{"formula": "YCdGe", "sg": "No. 139", "xc": "r²SCAN", "volume [Å³/atom]": 22.4}
{"formula": "AgCuSe", "sg": "No. 67", "xc": "HSE", "volume [Å³/atom]": 24.4, "experimental value": "AgCuSe (Pmmn): volume 17.57 Å³/atom (diffraction)"}
{"formula": "MgZn₅O₆", "sg": "No. 156", "xc": "r²SCAN", "volume [Å³/atom]": 11.8}
{"formula": "ZnSi2P3", "sg": "Imm2", "xc": "r²SCAN", "volume [Å³/atom]": 18.7}
{"formula": "α-GaGeTe", "xc": "r2SCAN+D4", "volume [Å³/atom]": 27.8}
{"formula": "Sr₃Au₂Zn₂P₄", "sg": "No. 164", "xc": "r2SCAN+rVV10", "volume [Å³/atom]": 21.9}
{"formula": "Y₄Nb₃O₁₂(AsO₄)", "sg": "No. 81", "xc": "r2SCAN+rVV10", "volume [Å³/atom]": 12.1}
{"formula": "ZnInSbTe", "sg": "No. 31", "xc": "r2SCAN+rVV10", "volume [Å³/atom]": 31.4}
{"formula": "Na₃Sn", "sg": "No. 225", "xc": "r²SCAN", "volume [Å³/atom]": 27.6}
{"formula": "SrTl2", "sg": "P63/mmc", "xc": "r²SCAN", "volume [Å³/atom]": 31.5, "experimental value": "volume 30.53 Å³/atom (diffraction)"}
{"formula": "Ba₂HgTe", "sg": "No. 225", "xc": "GGA-PBEsol", "volume [Å³/atom]": 34.8}
{"formula": "half-Heusler LuPtSb", "sg": "F-43m", "xc": "r2SCAN+rVV10", "volume [Å³/atom]": 22.5}
{"formula": "MgAlBO4", "sg": "Pnma", "xc": "r²SCAN", "volume [Å³/atom]": 8.6, "experimental value": "volume 8.66 Å³/atom (diffraction)"}
{"formula": "YBi₃O₂S₄", "sg": "No. 99", "xc": "r2SCAN+rVV10", "volume [Å³/atom]": 21.4}
{"formula": "KMg₄As₃", "sg": "No. 123", "xc": "r²SCAN", "volume [Å³/atom]": 25.5}
{"formula": "CuAlAsI", "sg": "No. 160", "xc": "HSE", "volume [Å³/atom]": 25.3}
{"formula": "HgBr", "sg": "P-3m1", "xc": "r2SCAN+rVV10", "volume [Å³/atom]": 30.6, "experimental value": "HgBr (I4/mmm): volume 30.00 Å³/atom (diffraction)"}
{"formula": "LaPtSi₃", "sg": "No. 107", "xc": "r²SCAN", "volume [Å³/atom]": 18.4}
{"formula": "Ag₂BaSnSe₄", "sg": "No. 23", "xc": "r2SCAN+rVV10", "volume [Å³/atom]": 27.8, "experimental value": "volume 27.81 Å³/atom (298 K, diffraction)"}
{"formula": "KSrCu₂P₂", "sg": "No. 164", "xc": "r2SCAN+rVV10", "volume [Å³/atom]": 21.4}
{"formula": "LiLaI2", "sg": "P3m1", "xc": "r2SCAN+rVV10", "volume [Å³/atom]": 31.7}
{"formula": "SrRe₂O₈", "sg": "No. 14", "xc": "r²SCAN", "volume [Å³/atom]": 18.3}
{"formula": "Li8Tc", "sg": "R-3", "xc": "r²SCAN", "volume [Å³/atom]": 18.1}
{"formula": "TbHgPb", "sg": "No. 65", "xc": "r²SCAN", "volume [Å³/atom]": 26.4}